Calculated properties

## rhombohedral aluminum carbide in R-3m, no. 166
DFT-PBE results
remark: without LO-TO splitting
highest Γ-point phonon frequency: 845 1/cm
measured: highest zone-centre phonon 864.4 cm⁻¹ (powder, Raman)

## trigonal ordered GaP0.5As0.5 in P3m1, no. 156, +2.4% biaxial strain in (0001), no Poisson relaxation
GFN1-xTB (tight binding) results
remark: without LO-TO splitting
highest Γ-point phonon frequency: 287 1/cm

## cubic aluminum nitride in Fm-3m, no. 225
DFT-PBE results
remark: without LO-TO splitting
highest Γ-point phonon frequency: 441 1/cm
measured: AlN (F-43m): highest zone-centre phonon 646 cm⁻¹ (film, infrared spectroscopic ellipsometry)

## orthorhombic Si5CGe4 in Imm2, no. 44
MACE-MPA-0 (machine-learned potential) results
remark: without LO-TO splitting
highest Γ-point phonon frequency: 518 1/cm

## trigonal ordered In0.5Ga0.5P in P3m1, no. 156, [1-100]–[11-20] shear strain: +1.8%
DFT-PBEsol results
remark: without LO-TO splitting
highest Γ-point phonon frequency: 353 1/cm
measured: unstrained In0.5Ga0.5P (alloy, F-43m): highest zone-centre phonon 372 cm⁻¹ (infrared transmission)

## cubic lead metastannate in Pm-3m, no. 221, under 20 GPa
DFT-PBE results
remark: without LO-TO splitting
highest Γ-point phonon frequency: 791 1/cm

## triclinic Sc8InGaAl2N12 in P-1, no. 2
DFT-r2SCAN results
remark: without LO-TO splitting
highest Γ-point phonon frequency: 720 1/cm

## wurtzite zinc selenide, (0001)-plane biaxial strain: +3%
DFT-PBEsol results
remark: without LO-TO splitting
highest Γ-point phonon frequency: 211 1/cm
measured: unstrained ZnSe (zinc blende, F-43m): highest zone-centre phonon 205 cm⁻¹ (powder, 300 K, Raman scattering)

## tetragonal ordered PbGe0.5Sn0.5 in P-4m2, no. 115
DFT-PBEsol results
remark: without LO-TO splitting
highest Γ-point phonon frequency: 173 1/cm

## monoclinic W2CO in Cc, no. 9
DFT-PBE results
remark: without LO-TO splitting
highest Γ-point phonon frequency: 742 1/cm

## orthorhombic ordered Sn0.5Si0.5O2 in Cmmm, no. 65, (010)-plane biaxial strain: +1.2%
RPBE results
remark: without LO-TO splitting
highest Γ-point phonon frequency: 763 1/cm

## Na3BiO4 in I-42m
DFT (LDA) results
remark: without LO-TO splitting
highest Γ-point phonon frequency: 610 1/cm

## orthorhombic ordered In0.5Ga0.25Al0.25Sb in Pmm2, no. 25
MACE-MPA-0 (machine-learned potential) results
remark: without LO-TO splitting
highest Γ-point phonon frequency: 278 1/cm

## tetragonal NaSb in P4/mmm, no. 123
optB88-vdW results
remark: without LO-TO splitting
highest Γ-point phonon frequency: 179 1/cm

## hexagonal BaAlGe in P-6m2, no. 187, +2.25% biaxial strain in (0001), no Poisson relaxation
DFT-PBE results
remark: without LO-TO splitting
highest Γ-point phonon frequency: 297 1/cm

## cubic Sr2PbZrO6 in Fm-3m, no. 225
SevenNet-0+D3(BJ) (machine-learned potential) results
remark: without LO-TO splitting
highest Γ-point phonon frequency: 809 1/cm

## monoclinic Ge2As2STe4 in Cm, no. 8
PET-OMAD-S (machine-learned potential) results
remark: without LO-TO splitting
highest Γ-point phonon frequency: 239 1/cm

## delafossite copper indium oxide, (11-20)-plane biaxial strain: -0.8%
PBEsol+D3 results
remark: without LO-TO splitting
highest Γ-point phonon frequency: 677 1/cm
measured: unstrained CuInO2 (3-layer polytype, R-3m): highest zone-centre phonon 678 cm⁻¹ (powder, Raman)

## BiScO3 in Pm-3m, at 5 GPa
DFT-r2SCAN results
remark: without LO-TO splitting
highest Γ-point phonon frequency: 708 1/cm

## anatase titanium dioxide, +2% uniaxial deformation along [110]
GFN1-xTB (tight binding) results
remark: without LO-TO splitting
highest Γ-point phonon frequency: 530 1/cm
measured: unstrained TiO2 (anatase, I41/amd): highest zone-centre phonon 639 cm⁻¹ (powder, Raman)

## rutile-type ruthenium dioxide
DFT-PBE results
remark: without LO-TO splitting
highest Γ-point phonon frequency: 680 1/cm
measured: highest zone-centre phonon 716 cm⁻¹ (rutile, single crystal, B2g, highest of Raman-active modes only, Raman scattering)

## orthorhombic ZnSnCTe in I212121, no. 24
PET-OMat-S (machine-learned potential) results
remark: without LO-TO splitting
highest Γ-point phonon frequency: 528 1/cm

## zinc-blende CdSe in F-43m
PBE+D3 results
remark: without LO-TO splitting
highest Γ-point phonon frequency: 168 1/cm
measured: zone-centre TO phonon 169 cm⁻¹ (zincblende, 300 K)

## tetragonal niobium digermanide in I4/mmm, no. 139
DFT-PBE results
remark: without LO-TO splitting
highest Γ-point phonon frequency: 214 1/cm